DFT results

| compound | space group | case | functional | result | expt. |
|---|---|---|---|---|---|
| Zr3Ga5 | Pmmm | on the lattice of Ti3Ga5 | r2SCAN+SOC | near-Fermi-level density of states (DOS, window half-width ≈ 0.2 eV) 0.358 states/eV per atom | - |
| Sn3S | R-3c | - | DFT-PBEsol | near-Fermi-level density of states (DOS, window half-width ≈ 0.2 eV) 0.509 states/eV per atom | - |
| Y2CuGa3 | Cm, No. 8 | - | hybrid DFT (HSE06) | near-Fermi-level density of states (DOS, window half-width ≈ 0.2 eV) 0.515 states/eV per atom | - |
| Zr3Sb | Pm-3m, No. 221 | lattice fixed to that of Ti3Sb | DFT (LDA) | near-Fermi-level density of states (DOS, window half-width ≈ 0.2 eV) 1.198 states/eV per atom; average electron speed at the Fermi level 3.908 10⁵ m/s | - |
| AuCu2SbS4 | I-42m, No. 121 | +2% uniaxial deformation along [001] | DFT-PBEsol | near-Fermi-level density of states (DOS, window half-width ≈ 0.2 eV) 0.279 states/eV per atom; E_strain 1.028 meV/atom; uniaxial tensile stress (negative in compression) 0.764 GPa | - |
| Ca2CdNSb | P4/mmm, No. 123 | - | DFT (r2SCAN) | near-Fermi-level density of states (DOS, window half-width ≈ 0.2 eV) 0.077 states/eV per atom | - |
| LaYGaSi | F-43m, No. 216 | - | r2SCAN+D3(BJ) | near-Fermi-level density of states (DOS, window half-width ≈ 0.2 eV) 0.589 states/eV per atom; average electron speed at the Fermi level 4.756 10⁵ m/s | - |
| Ta2Ru3Al | P4/mmm, No. 123 | - | MS2 | near-Fermi-level density of states (DOS, window half-width ≈ 0.2 eV) 0.713 states/eV per atom | - |
| V8N | Fm-3m, No. 225 | - | DFT (r2SCAN) | near-Fermi-level density of states (DOS, window half-width ≈ 0.2 eV) 1.391 states/eV per atom | - |
| Mg4IrCu | I422, No. 97 | under an applied pressure of 10 GPa | HISS | near-Fermi-level density of states (DOS, window half-width ≈ 0.2 eV) 0.117 states/eV per atom | - |
| SrAlAgSn2 | I-4m2 | - | PBEsol+D3(BJ) | near-Fermi-level density of states (DOS, window half-width ≈ 0.2 eV) 0.503 states/eV per atom | - |
| Nb2WMo | Fm-3m, No. 225 | - | hybrid DFT (HSE06) | near-Fermi-level density of states (DOS, window half-width ≈ 0.2 eV) 0.530 states/eV per atom; average electron speed at the Fermi level 8.666 10⁵ m/s; Hill-averaged shear modulus GH 69.46 GPa; Young's modulus (Voigt–Reuss–Hill average) 190.4 GPa; C11 407.9 GPa; C12 165.0 GPa | - |
| Hf2AgIn | P4/mmm, No. 123 | - | DFT-PBEsol | near-Fermi-level density of states (DOS, window half-width ≈ 0.2 eV) 0.730 states/eV per atom; average electron speed at the Fermi level 4.014 10⁵ m/s; Hill-averaged shear modulus GH 49.56 GPa; Young's modulus (Voigt–Reuss–Hill average) 130.4 GPa; C11 164.9 GPa; C12 85.47 GPa | - |
| IrRu | I41/amd, No. 141 | - | hybrid DFT (HSE06) | near-Fermi-level density of states (DOS, window half-width ≈ 0.2 eV) 0.695 states/eV per atom; average electron speed at the Fermi level 7.767 10⁵ m/s | - |
| Hf3Ni2Cu | P4/mmm, No. 123 | - | DFT-PBEsol | near-Fermi-level density of states (DOS, window half-width ≈ 0.2 eV) 0.986 states/eV per atom; Hill-averaged shear modulus GH 39.99 GPa; Young's modulus (Voigt–Reuss–Hill average) 110.6 GPa; C11 201.2 GPa; C12 135.4 GPa; C13 136.5 GPa | - |
| TaMoW2 | Fm-3m, No. 225 | - | DFT-PBEsol | near-Fermi-level density of states (DOS, window half-width ≈ 0.2 eV) 0.408 states/eV per atom; Hill-averaged shear modulus GH 124.8 GPa; Young's modulus (Voigt–Reuss–Hill average) 326.8 GPa; C11 480.3 GPa; C12 187.6 GPa; C44 112.2 GPa | - |
| Nb4AsP3 | Pmm2, No. 25 | -4.5% equibiaxial strain in (001), other strain components zero | DFT-PBEsol | near-Fermi-level density of states (DOS, window half-width ≈ 0.2 eV) 0.184 states/eV per atom; E_strain 112.1 meV/atom; average of the two in-plane principal stresses (tension taken as positive) -27.55 GPa | - |
| molybdenum (Mo) | - | -1% uniaxial deformation along [110] | revTPSS | near-Fermi-level density of states (DOS, window half-width ≈ 0.2 eV) 0.607 states/eV per atom; average electron speed at the Fermi level 8.018 10⁵ m/s; direction-averaged ωp 8.655 eV; orientation-averaged ρλ product 6.053 10⁻¹⁶ Ω m² | Mo (Im-3m): product of resistivity and mean free path 7.7 10⁻¹⁶ Ω m² (film, 295 K, by Fuchs' model, Fuchs-Sondheimer fit of resistivity against thickness); unstrained Mo (Im-3m): plasma energy 7.2 eV (295 K, Drude fit) |
| HfZrMo2 | P4/mmm, No. 123 | lattice fixed to that of HfTaMo2 | hybrid DFT (HSE06) | near-Fermi-level density of states (DOS, window half-width ≈ 0.2 eV) 1.313 states/eV per atom; average electron speed at the Fermi level 4.817 10⁵ m/s | - |
| GaAl3N3As | P3m1, No. 156 | -1.6% biaxial strain parallel to (0001) | LAK | near-Fermi-level density of states (DOS, window half-width ≈ 0.2 eV) 0.129 states/eV per atom | - |
| Y2Pt3AuAl2 | P3m1, No. 156 | lattice fixed to that of Y2Pt3NiAl2 | TM | near-Fermi-level density of states (DOS, window half-width ≈ 0.2 eV) 0.513 states/eV per atom | - |
| vanadium phosphide (VP) | I41md, No. 109 | lattice fixed to that of WP | TPSS | near-Fermi-level density of states (DOS, window half-width ≈ 0.2 eV) 0.341 states/eV per atom; average electron speed at the Fermi level 2.126 10⁵ m/s | - |
| La2BiO2 | I4/mmm, No. 139 | +3.38% [001]/[100] shear strain | DFT (r2SCAN) | near-Fermi-level density of states (DOS, window half-width ≈ 0.2 eV) 0.154 states/eV per atom; E_strain 1.953 meV/atom; shear stress 0.782 GPa | - |
| MnRh | Pm-3m | +2.4% biaxial strain in the (110) plane, other dimensions held | DFT (r2SCAN) | near-Fermi-level density of states (DOS, window half-width ≈ 0.2 eV) 0.954 states/eV per atom; average electron speed at the Fermi level 3.763 10⁵ m/s; spin polarization near EF 57.75 %; largest local spin magnetic moment μ_spin 3.878 μB; E_strain 19.72 meV/atom; average of the two in-plane principal stresses (tension taken as positive) 8.361 GPa | unstrained MnRh (tetragonal CuAu (L1_0) type, P4/mmm): ordered moment 2.3 μB (for Mn, 77 K, neutron diffraction) |
| SrCa2CuN | P4/mmm, No. 123 | - | MN12-L | near-Fermi-level density of states (DOS, window half-width ≈ 0.2 eV) 0.607 states/eV per atom | - |
| NbCoMo4 | Cmm2, No. 35 | - | SCAN | near-Fermi-level density of states (DOS, window half-width ≈ 0.2 eV) 0.715 states/eV per atom | - |
| Mg2NbPd3 | P4/mmm, No. 123 | +1% biaxial strain parallel to (100) | DFT-PBEsol | near-Fermi-level density of states (DOS, window half-width ≈ 0.2 eV) 0.432 states/eV per atom; E_strain 2.463 meV/atom; average of the two in-plane principal stresses (tension taken as positive) 2.356 GPa | - |
| Sn2MoS3Te3 | P3m1, No. 156 | - | DFT (r2SCAN) | near-Fermi-level density of states (DOS, window half-width ≈ 0.2 eV) 0.453 states/eV per atom | - |
| CdAg | P4/nmm | - | vdW-DF3-opt1 | near-Fermi-level density of states (DOS, window half-width ≈ 0.2 eV) 0.254 states/eV per atom; average electron speed at the Fermi level 12.78 10⁵ m/s | - |
| MgSc2Zr | P4mm, No. 99 | - | DFT (r2SCAN) | near-Fermi-level density of states (DOS, window half-width ≈ 0.2 eV) 1.069 states/eV per atom; average electron speed at the Fermi level 2.227 10⁵ m/s; direction-averaged ωp 2.821 eV; in-plane Drude plasma frequency 3.221 eV; unscreened plasma frequency along c 1.768 eV; orientation-averaged ρλ product 19.59 10⁻¹⁶ Ω m² | - |
| BaPtInSn2 | Imm2, No. 44 | - | DFT (r2SCAN) | near-Fermi-level density of states (DOS, window half-width ≈ 0.2 eV) 0.392 states/eV per atom; direction-averaged ωp 4.032 eV; orientation-averaged ρλ product 21.07 10⁻¹⁶ Ω m² | - |
| Cr3Si-type Nb3Rh | - | +1.5% equibiaxial strain in (001), other strain components zero | hybrid DFT (HSE06) | near-Fermi-level density of states (DOS, window half-width ≈ 0.2 eV) 0.393 states/eV per atom; E_strain 12.56 meV/atom; average of the two in-plane principal stresses (tension taken as positive) 7.659 GPa | - |